Simulation summary

PET-OMAD-S (machine-learned potential) predicts that Cd3Mg5S8 (P222) has a volume of 23 Å³ per atom. PBE+U predicts that NiNa2Si2O6 (Fdd2) has a volume of 13 Å³ per atom. DFT (LDA) gives Ga3In2Ti3 (P-6m2) a volume of 17 Å³ per atom. PET-OMat-S (machine-learned potential) gives Li4PCl (R-3m) (-4.5% biaxial strain in the (0001) plane) a volume of 17 Å³ per atom. MACE-MPA-0 (machine-learned potential) gives Ag3CuCl2Br2 (R-3m) (at 1 GPa) a volume of 22 Å³ per atom. GFN1-xTB (tight binding) gives SiGe (R3m) (+0.5% biaxial strain in the (11-20) plane) a volume of 23 Å³ per atom. PET-OMat-S (machine-learned potential) predicts that epsilon-Ti2N has a volume of 12 Å³ per atom. Measurements on Ti2N (P42/mnm) find a volume of 12.37 Å³/atom (diffraction). DFT (PBE) gives InCuSe2 (R3m) (-1.5% biaxial strain in the (10-10) plane) a volume of 25 Å³ per atom. When unstrained InCuSe2 (I-42d) is measured, the volume is 24.30 Å³/atom (293 K, diffraction). optB86b-vdW gives hexagonal BiNa3 (P63/mmc) a volume of 31 Å³ per atom. PET-MAD-S 1.6 (machine-learned potential) predicts that In2Cu (C2/m) has a volume of 21 Å³ per atom. SevenNet-l3i5+D3(BJ) (machine-learned potential) gives CdSnO2 (P21/m) a volume of 17 Å³ per atom. DFT (PBE) predicts that luzonite Ga3AlAs4 (P-43m) has a volume of 24 Å³ per atom. DFT (PBE) predicts that zincblende ZnSe (F-43m) has a volume of 24 Å³ per atom. As measured, it has a volume of 22.55 Å³/atom (diffraction). MACE-MPA-0 (machine-learned potential) gives Al2TiLa3O9 (Cmmm) a volume of 12 Å³ per atom. DFT (PBE) gives TiHfO4 (P-4m2) (at 10 GPa) a volume of 10 Å³ per atom. DFT (PBE) gives Cu2Pt (I4/mmm) a volume of 13 Å³ per atom. DFT (PBEsol) gives Zn2SSe (P-4m2) a volume of 21 Å³ per atom. Tersoff (force field) gives Ge3Si (P3m1) (-1.5% biaxial strain in the (0001) plane) a volume of 21 Å³ per atom. rev-vdW-DF2 predicts that Ge4SeS3 (Pm) has a volume of 22 Å³ per atom. DFT (PBE) gives Ta3NbC4 (Cmmm) (-3% uniaxial strain along [010]) a volume of 11 Å³ per atom. DFT (PBE) predicts that FeSb2 (Pnnm) has a volume of 21 Å³ per atom. In the lab, FeSb2 (Pnnm) shows a volume of 20.32 Å³/atom (diffraction). MACE-MPA-0 (machine-learned potential) predicts that Ru2MoZrN2 (P4mm) (at 8 GPa) (remark: doubtful: it relaxed to a cell whose proportions differ from the given one's by over 8%) has a volume of 12 Å³ per atom. optB88-vdW predicts that Nb2CN (P4/mmm) has a volume of 11 Å³ per atom. PET-MAD-S 1.6+D3(BJ) (machine-learned potential) gives InBe2N2Cl (P-6m2) a volume of 11 Å³ per atom.